Simulation summary

| Compound | Space group | System | measured | Theory | Remark | Volume [Å³ per atom] |
|---|---|---|---|---|---|---|
| α-cesium tin iodide | - | - | CsSnI3 (Pnma): volume 43.59 Å³/atom (300 K, diffraction) | WC | - | 47.6 |
| wurtzite AlP | P63mc | - | - | r²SCAN+rVV10 | - | 20.5 |
| ScAlSi₂O₇ | C2 | (100)-plane biaxial strain: +1.5% | - | rigid-ion Morse (force field) | - | 10.9 |
| TiSi₂O₆ | C2 | - | - | DFT-PBEsol | - | 14.6 |
| LiHg₃ | P6₃/mmc | (0001)-plane biaxial strain: +2.4% | - | DFT-PBEsol | - | 20.5 |
| titanium orthosilicate | F4̄3m | - | - | DFT-PBE | - | 20.9 |
| HfTeF₂ | P4/mmm | - | - | MS2 | - | 23.5 |
| tetragonal PbTiO3 | P4mm | - | volume 12.66 Å³/atom (90 K, diffraction) | DFT-PBE | doubtful: it relaxed to a cell whose proportions differ from the given one's by over 8% | 14.1 |
| Hf₃WO₈ | P4̄m2 | - | - | PET-OMAD-S (machine-learned potential) | - | 10.5 |
| chalcopyrite BeSnAs₂ | - | under uniaxial strain of +0.5% in the [110] direction | - | PET-OMAD-S+D3(BJ) (machine-learned potential) | - | 21.2 |
| Sb₄SSe₂Te₃ | Cm | (001)-plane biaxial strain: -1% | - | PET-OMAD-S+D3(BJ) (machine-learned potential) | - | 26.6 |
| cubic perovskite AlBiO₃ | - | at 2.5 GPa | - | DFT-PBE | - | 10.8 |
| copper gallium telluride | P4/mmm | - | - | DFT-PBEsol | - | 21.9 |
| monoclinic hafnium oxide | P2₁/c | - | volume 11.53 Å³/atom (diffraction) | SevenNet-l3i5 (machine-learned potential) | - | 11.7 |
| Zr₆NbN₇ | R3̄m | (0001)-plane biaxial strain: -1% | - | MACE-MPA-0 (machine-learned potential) | - | 11.9 |
| ordered Sn₀.₇₅Ge₀.₂₅Te | R3m | (101̄0)-plane biaxial strain: -2.4% | - | DFT-PBEsol | - | 29.2 |
| spinel germanium nitride | - | (001)-plane biaxial strain: +1.5% | - | DFT-PBEsol | - | 10.1 |
| Sn3S5Se | P3m1 | -0.75% biaxial strain in the (0001) plane | - | PET-OMAD-S+D3(BJ) (machine-learned potential) | - | 21.3 |
| Hf₂Mo₃N₅ | I4/mmm | - | - | SevenNet-0 (machine-learned potential) | - | 10.9 |
| BiNbC2 | R3m | - | - | PBE+D3(BJ) | - | 18.3 |
| ordered Mg₀.₇₅Zn₀.₂₅O | Cmmm | under uniaxial strain of +1% in the [100] direction | - | DFT-PBE | - | 9.8 |
| WNb₂Mo₃Co₇ | R3m | (112̄0)-plane biaxial strain: +1.5% | - | MACE-MPA-0 (machine-learned potential) | - | 13.3 |
| ordered Sn₀.₇₅Si₀.₂₅O₂ | Pmmm | (010)-plane biaxial strain: +1% | - | rigid-ion Morse (force field) | - | 11.2 |
| Sc₂SnHfO₆ | R3̄ | at 3 GPa | - | PET-OMAD-S+D3(BJ) (machine-learned potential) | - | 13.3 |